Simulation summary

hexagonal cadmium selenide (CdSe) in P63/mmc / LDA / volume: 25.7 Å³/atom; vs experiment: CdSe (P63mc): volume 28.05 Å³/atom (diffraction)
tetragonal ordered ZnS0.5Se0.5 in P-4m2, -1.6% biaxial strain in the (001) plane / Stillinger-Weber (force field) / volume: 21.2 Å³/atom
trigonal ordered InAs0.5Sb0.5 in P3m1, at 3 GPa / PBEsol / volume: 29.5 Å³/atom
beta-HgS in F-43m / Stillinger-Weber (force field) / volume: 25.1 Å³/atom; vs experiment: volume 25.05 Å³/atom (diffraction)
tetragonal Zn2NCl in P-4m2 / PBEsol / volume: 17.0 Å³/atom
L12 Co3Ta in Pm-3m / EAM (force field) / volume: 12.3 Å³/atom; vs experiment: volume 12.36 Å³/atom (diffraction)
tetragonal WSnYbO6 in P4mm, at 9 GPa / r2SCAN / volume: 12.8 Å³/atom
tetragonal BiSrNO2 in I4/mcm / MACE-MPA-0 (machine-learned potential) / volume: 15.5 Å³/atom